Simulation summary

Crystal, Space group, Functional, Result, experimental value
Cu8SnS8, "P-4m2, tetragonal", DFT (r2SCAN), average Bader charge of Cu 0.59 e; average Bader charge of Sn 1.52 e; average Bader charge of S -0.79 e, -
SrCa5Cd4, "P4/mmm, tetragonal", DFT (r2SCAN), Cd 4d orbital occupancy per atom 10; occupied Cd 4d band centre relative to E_F -8.90 eV, -
Ba2CeCo2O6, "C2/m, monoclinic", r2SCAN+U shifted to the HSE06 gap, long-wavelength refractive index 2.08; high-frequency dielectric constant 4.33; n at 589 nm 2.18; Δn (long-wavelength limit) 0.079; birefringence Δn at 589 nm 0.101; Abbe coefficient 12, -
Sr3Th2UN6, C2/m, DFT (r2SCAN), average Bader charge of Sr 1.37 e; average Bader charge of Th 2.25 e; average Bader charge of U 2.29 e; average Bader charge of N -1.82 e, -
CaNpTiO6, "P-31c, trigonal", DFT (r2SCAN), average electron effective mass 13.00 m₀, -
Nb2MnSi2, P4/mbm, DFT (r2SCAN), Nb 4d orbital occupancy per atom 4.6; occupied Nb 4d band centre relative to E_F -2.69 eV; Mn 3d orbital occupancy per atom 5.6; occupied Mn 3d band centre relative to E_F -2.68 eV; Si 3p orbital occupancy per atom 2.8; occupied Si 3p band centre relative to E_F -4.12 eV, -
KSrRhCl6, P-31c, r2SCAN+rVV10, energy above hull (E_hull) 69 meV per atom; atomization energy per atom 3.69 eV/atom; volumetric mass density 2.88 g/cm³, -
LaRhIn2, "Cmcm, orthorhombic", DFT (r2SCAN), interband ε_2 averaged over 800–2500 nm 24, -
AgAu4Zn2Al, "R-3m, rhombohedral", DFT (r2SCAN), interband ε_2 averaged over 800–2500 nm 21, -
PdPtGa, "Pnma, orthorhombic", DFT (r2SCAN), size of the Ga NMR quadrupolar coupling C_Q 20.9 MHz; maximum gallium nuclear quadrupole resonance (NQR) frequency 10.5 MHz, -
Ba8PdPt2In, P2/m, DFT (r2SCAN), modulus of rigidity 8.0 GPa; Young modulus 21.1 GPa; Poisson ratio 0.33; volumetric mass density 4.96 g/cm³; bulk modulus B 20.1 GPa; universal anisotropy index A^U 0.88, -
TiSb, Cmcm, DFT (r2SCAN), volume per atom 20.4 Å3/atom, TiSb (P63/mmc): volume 22.91 Å³/atom (diffraction)
Ca3MgAu6Ge4, "Imm2, orthorhombic", DFT (r2SCAN), ε_2 at 3 eV excluding the intraband (Drude) term 17; ε_2 at 5 eV excluding the intraband (Drude) term 5.9, -
MnP-type WP, Pnma, DFT (r2SCAN), real permittivity ε′ at 633 nm 7.2; ε_2 at 633 nm 26, -
ScHfNiRh, "F-43m, cubic", DFT (r2SCAN), Drude plasma energy ħΩ_p 5.78 eV; √⟨v_F²⟩ 5.23 ×10⁵ m/s; λ × ρ_0 8.02 ×10⁻¹⁶ Ω m², -
Y2Co2Zn, "Immm, orthorhombic", DFT (r2SCAN), reflectance at 450 nm 54 %; reflectance at 550 nm 51 %; reflectance at 633 nm 54 %; reflectance at 650 nm 54 %, -